low cristobalite (silicon dioxide), +1.12% shear strain between [110] and [001] | DFT (PBEsol) | hole mass (harmonic mean over directions): 1.797 m_e | energy relative to the unstrained cell: 0.422 meV/atom | shear stress: 0.796 GPa
BaO₆PbZr₂ in Pmm2, No. 25, +3% biaxial strain in the (001) plane | LAK (remark: doubtful) | hole mass (harmonic mean over directions): 1.739 m_e
RbAlO2 in Fd-3m | GLLB-SC (remark: doubtful) | hole mass (harmonic mean over directions): 1.595 m_e
Ca₃SeSi in Imma, No. 74, -3% biaxial strain in the (001) plane, other dimensions held | DFT (PBEsol) | hole mass (harmonic mean over directions): 0.559 m_e | energy relative to the unstrained cell: 12.89 meV/atom | mean in-plane stress, positive in tension: -2.458 GPa
vacancy-ordered double perovskite rubidium hexachloropalladate | DFT (r2SCAN) (remark: doubtful) | hole mass (harmonic mean over directions): 1.870 m_e
B1 lithium bromide, at 0.5 GPa | DFT (PBEsol) (remark: doubtful) | hole mass (harmonic mean over directions): 0.846 m_e
CdO₃SnZn in P4mm, No. 99 | PBE+D3(BJ) (remark: doubtful: the gap is so narrow that the bands may be inverted) | hole mass (harmonic mean over directions): 0.847 m_e
GaInS₂, two-dimensional crystal, -1% biaxial strain in its plane | DFT (PBEsol) (remark: doubtful) | hole mass (harmonic mean over directions): 2.578 m_e
GaLaO₆Y₂ in P3m1, No. 156 | DFT (PBE) (remark: doubtful) | hole mass (harmonic mean over directions): 7.801 m_e
InSc3O6 in Cm | DFT (PBE) | hole mass (harmonic mean over directions): 2.789 m_e
cubic LAO in Pm-3m, No. 221 | DFT (PBEsol) (remark: doubtful) | hole mass (harmonic mean over directions): 0.883 m_e
Ga₂IP in R3m, No. 160 | rev-vdW-DF2 | hole mass (harmonic mean over directions): 0.388 m_e
ScAlO3 in R-3c, at 5 GPa | DFT (r2SCAN) | hole mass (harmonic mean over directions): 0.932 m_e
AlAsGaP in Pm, No. 6 | DFT (PBEsol) | hole mass (harmonic mean over directions): 0.216 m_e
GeO₄Si in F-43m, No. 216 | DFT (PBEsol) (remark: doubtful) | hole mass (harmonic mean over directions): 1.692 m_e
HfSnGeSi3N8 in Pm, at 6 GPa | WC (remark: doubtful) | hole mass (harmonic mean over directions): 1.421 m_e
Zn2HfSnO6 in R3 | DFT (r2SCAN) (remark: doubtful) | hole mass (harmonic mean over directions): 3.572 m_e
Al₂InN₄Sc in P3m1, No. 156, +2% biaxial strain in the (10-10) plane, other dimensions held | DFT (r2SCAN) | hole mass (harmonic mean over directions): 0.813 m_e | energy relative to the unstrained cell: 12.05 meV/atom | mean in-plane stress, positive in tension: 7.328 GPa
Sr3Hf2SnO9 in P4/mmm, +1.8% shear strain between [110] and [001] | DFT (r2SCAN) | hole mass (harmonic mean over directions): 1.366 m_e
Mo₄Se₇Te in Pm, No. 6, +1.5% biaxial strain in the (001) plane | DFT (LDA) | hole mass (harmonic mean over directions): 0.884 m_e
wurtzite indium(III) phosphide | PBE+D3(BJ) | hole mass (harmonic mean over directions): 0.155 m_e [experiment: InP (P63mc): hole mass = 0.25 m_e (nanostructure, in the basal plane, magneto-photoluminescence up to 29 T)]
TaNbO5 in P21/m | DFT (PBE) (remark: doubtful) | hole mass (harmonic mean over directions): 2.405 m_e
HfO₆SnZr in P3m1, No. 156 | PW91 | hole mass (harmonic mean over directions): 0.990 m_e
Ca₄HfN₄ in P-1, No. 2, +1% biaxial strain in the (100) plane | DFT (r2SCAN) | hole mass (harmonic mean over directions): 2.175 m_e | energy relative to the unstrained cell: 1.626 meV/atom | mean in-plane stress, positive in tension: 1.679 GPa